| Compound | Symmetry | Case | Theory | Remark | Result | observed |
|---|---|---|---|---|---|---|
| PtCrO2 | C2/m | +3% uniaxial strain along [001], other dimensions held | DFT-PBE | - | magnetization M 0.0 μB per atom | - |
| Ir3Ga | P6_3/mmc, No. 194 | - | PET-OMat-S (machine-learned potential) | - | ΔHf 0.0 eV atom⁻¹ | - |
| tin selenide (SnSe) | - | nanosheet, +1% equibiaxial in-plane strain | WC | - | ionisation energy 4.4 eV | - |
| HgTe | I-4m2 | - | DFT-PBEsol | - | ρ_calc 10.22 g cm⁻³ | HgTe (F-43m): density 8.17 g/cm³ |
| Rb2KAsF6 | Fm-3m, No. 225 | - | DFT-PBEsol | - | theoretical electronic band gap 4.5 eV | - |
| MgO | Fm-3m | -0.8% biaxial strain in the (001) plane | rigid-ion Morse (force field) | - | mean atomic volume 9 Å3/atom | unstrained MgO (Fm-3m): volume 9.34 Å³/atom (diffraction) |
| strontium selenide (SrSe) | Fm-3m, No. 225 | - | GW (G0W0@PBE) | - | theoretical electronic band gap 3.4 eV | band gap 3.81 eV (NaCl structure, 2 K, indirect, X-Gamma) |
| Co2Pd2Fe | R3m | - | PET-OMat-S (machine-learned potential) | - | mean atomic volume 13 Å3/atom | - |
| BST50 (BaSrTi2O6) | Fm-3m, No. 225 | -0.5% [110] uniaxial strain | rigid-ion Morse (force field) | - | energy relative to the unstrained structure 0.239 meV per atom; uniaxial stress σ (positive in tension) -1.231 GPa | - |
| LiAgH2 | Pmn2_1, No. 31 | - | HSE06@PBE | - | theoretical lowest direct band-gap energy E_dir 2.925 eV | - |
| Al4PAs3 | Cm, No. 8 | - | DFT-PBE | doubtful | electron effective mass 0.32 m₀ | - |
| Sn2ZnO3 | Cmm2 | at 3 GPa | r2SCAN+D3(BJ) | - | mean atomic volume 16 Å3/atom | - |
| manganese(II) bromide (MnBr2) | C2/m, No. 12 | P = 3 GPa | rev-vdW-DF2 | - | mean atomic volume 24 Å3/atom | - |
| CdSe | P63mc | on the lattice of CdS | MS2 | - | theoretical lowest direct band-gap energy E_dir 1.223 eV | unstrained CdSe (P63mc): band gap 1.7 eV (bulk) |
| wurtzite aluminum arsenide | P6_3mc, No. 186 | - | DFT-PBEsol | without LO-TO splitting | highest Γ-point phonon frequency 357 1/cm | AlAs (zinc blende, F-43m): highest zone-centre phonon 363 cm⁻¹ (Raman) |
| TiAlAs | Fdd2, No. 43 | +1.2% (001) biaxial strain | DFT-r2SCAN | - | maximum first-shell bond length around titanium 2.925 Å; out-of-plane strain normal to (001) -0.331 % | - |
| WMoS4 | P-6m2 | -2% biaxial strain in the (0001) plane | DFT (LDA) | - | energy relative to the unstrained structure 14.13 meV per atom; average of the two in-plane principal stresses (tension taken as positive) -6.613 GPa | - |
| YSc2N3 | Immm, No. 71 | - | PET-OMat-S (machine-learned potential) | - | lowest zone-centre optic mode frequency (negative when imaginary) 145.1 1/cm | - |
| 1T-SnSe2 | P-3m1 | - | LDA (VWN) | - | theoretical lowest direct band-gap energy E_dir 0.599 eV | smallest direct gap 1.62 eV (CdI2 type (C6), direct transition, optical absorption) |
| manganese selenide (MnSe) | P6_3/mmc, No. 194 | +1.5% (10-10) biaxial strain | MACE-MPA-0 (machine-learned potential) | - | mean atomic volume 20 Å3/atom | unstrained MnSe (P63mc): volume 24.70 Å³/atom (diffraction) |
| TaReS2Te2 | Imm2, No. 44 | +1.5% (010) biaxial strain | DFT-PBEsol | - | N(E) within ~0.4 eV of EF 0.488 states/eV per atom; energy relative to the unstrained structure 3.345 meV per atom; average of the two in-plane principal stresses (tension taken as positive) 1.553 GPa | - |
| Zn3SSe2 | I-4m2 | - | DFT-r2SCAN | - | mean atomic volume 21 Å3/atom | - |
| ZnAl6SiN8 | Pm, No. 6 | - | MACE-MPA-0+D3(BJ) (machine-learned potential) | - | polycrystalline shear modulus in the Voigt-Reuss-Hill approximation 108.9 GPa; Hill-averaged Young's modulus 274.0 GPa; Poisson's ratio (Voigt–Reuss–Hill average) 0.258; polycrystalline longitudinal sound velocity 9.566 km s⁻¹; transverse acoustic velocity vT in polycrystalline form 5.464 km s⁻¹; θD from elastic constants 826.7 K | - |
| Ni4N | P-43m | - | DFT-PBEsol | - | N(E) within ~0.2 eV of EF 0.894 states/eV per atom | - |
| MgSnO2 | Ama2, No. 40 | - | DFT-PBE | - | ρ_calc 4.595 g cm⁻³; average nearest-neighbor distance ⟨dNN⟩ 2.034 Å; lattice parameter a 7.027 Å; b lattice parameter 7.365 Å; c-axis length 9.777 Å; ⟨d⟩ from the Sn site to its 4 NNs 2.286 Å | - |
| La2Sc2Si3 | P-6m2, No. 187 | - | DFT-PBEsol | - | ΔHf -0.3 eV atom⁻¹ | - |
| Eu2Re15Ge2 | R-3m, No. 166 | - | PBE+U | - | magnetization M 0.7 μB per atom | - |
| cubic Laves phase ZrMn2 | - | - | DFT-PBEsol | - | N(E) within ~0.2 eV of EF 1.095 states/eV per atom; electron spin polarization in an energy window around EF 35.53 %; highest spin magnetic moment among all atomic sites 0.788 Bohr magnetons | - |
| WMo3S8 | Cm | - | GFN1-xTB (tight binding) | doubtful: it relaxed to a cell whose proportions differ from the given one's by over 8%; without LO-TO splitting | highest Γ-point phonon frequency 427 1/cm | - |
| GeSi3 | P3m1, No. 156 | +2.4% (0001) biaxial strain, out-of-plane dimension fixed | PET-OMat-S (machine-learned potential) | - | lowest zone-centre optic mode frequency (negative when imaginary) 97.67 1/cm | - |
| SiSn | P6_3mc, No. 186 | - | DFT-PBE | - | theoretical electronic band gap 0.2 eV | - |
| Ga4PAsSb2 | I-4, No. 82 | - | DFT-r2SCAN | doubtful: it includes the strain energy of another functional's geometry | ΔHf -0.3 eV atom⁻¹ | - |